With DFT-PBE, we obtain for an Al-for-In substitution in Au<sub>2</sub>InGa<sub>2</sub> intermetallic [P6<sub>3</sub>/mmc] (1/6 substitution) a substitution energy of -0.10 eV.

Calculations on a Si-for-Al substitution (site 2 of 3) in aluminum gallium antimonide (Al<sub>5</sub>GaSb<sub>6</sub>) [Cm] (x_Si = 6.67%) with DFT-r2SCAN yield a lattice constant a of 7.562 Å, a lattice constant b of 13.12 Å, a lattice constant c of 7.556 Å, a mean distance from the doped site to its 4 nearest neighbours of 2.662 Å and a change in volume per atom of -0.013 %.

Calculations on a Ti-for-vanadium substitution in sodium vanadium oxide (Na<sub>3</sub>VO<sub>4</sub>) [I-42m] (1/4 substitution) with DFT-r2SCAN yield a net spin moment of the cell of 1 μB and a largest spin moment on one atom of 0.220 μB.

Calculations on the (11-20) face of CuPt-ordered InAs<sub>0.5</sub>Sb<sub>0.5</sub> (6.7 Å slab) with RPBE yield an electron affinity of 3.98 eV.

With DFT (LDA), we obtain for ordered Cd<sub>0.5</sub>Zn<sub>0.5</sub>Te<sub>0.25</sub>Se<sub>0.75</sub> [R3m] a volume of 25.7 Å³/atom.

In experiments on LaTaO4 (Cmc21), the volume is 13.63 Å³/atom (diffraction). Calculations on orthorhombic LaTaO<sub>4</sub> with DFT-r2SCAN yield a volume of 13.7 Å³/atom.

Calculations on a neutral Na-on-Y antisite (site 2 of 2) in NaLiY2O4 [P21] (32-atom cell) with DFT-PBEsol yield a net spin moment of the cell of 1.999 μB and a largest spin moment on one atom of 0.173 μB.

Experimentally, AlSb (F-43m) has a band gap of 1.6 eV (300 K). Calculations on AlSb [F-43m] with DFT (LDA) yield a calculated band gap of 1.22 eV.

Calculations on a neutral Si vacancy (9-fold site) in WRuSi [P31m] (27-atom cell, from the pure elements) with DFT-PBEsol yield a formation energy of 3.15 eV.

With PBE+D3(BJ), we obtain for a two-dimensional (2D) nanosheet of rhombohedral Bi<sub>2</sub>Se<sub>3</sub> [R-3m] (3L) an electron effective mass of 0.10 m_e.

Calculations on Li<sub>2</sub>ZnGeO<sub>4</sub> [C2/m] with DFT-PBEsol (remark: without LO-TO splitting) yield a highest zone-center phonon of 598 cm-1.

Calculations on Ba substituting for La (site 1 of 3) in Cs3La3Si2I4 [Cc] (1 in 6) with DFT-PBEsol (remark: doubtful: it includes the strain energy of another functional's geometry) yield a substitution energy of -0.22 eV.

Calculations on a W-for-Mo substitution in A15 Mo<sub>3</sub>Si [Pm-3n] (x_W = 4.17%) with DFT-PBEsol yield a density of states within about 0.4 eV of the Fermi level of 0.482 states/eV per atom.

Calculations on a neutral H interstitial in Zn6S5Se [Cm] (24-atom cell) with DFT-PBEsol yield a calculated widest gap near the Fermi level of 1.460 eV and a calculated gap between filled and empty levels of 0.000 eV.

Calculations on a neutral C monovacancy (site 1 of 3) in a sheet of PbSi<sub>3</sub>C<sub>3</sub>Sn (cell size N<sub>atoms</sub> = 32) with DFT-PBEsol (remark: doubtful) yield a work function of 3.85 eV.

With SCAN, we obtain for a neutral Co monovacancy in L12 CoPd<sub>3</sub> (Co-rich environment, 32 atoms per supercell) (remark: doubtful: it includes the strain energy of another functional's geometry) a formation energy of -1.48 eV.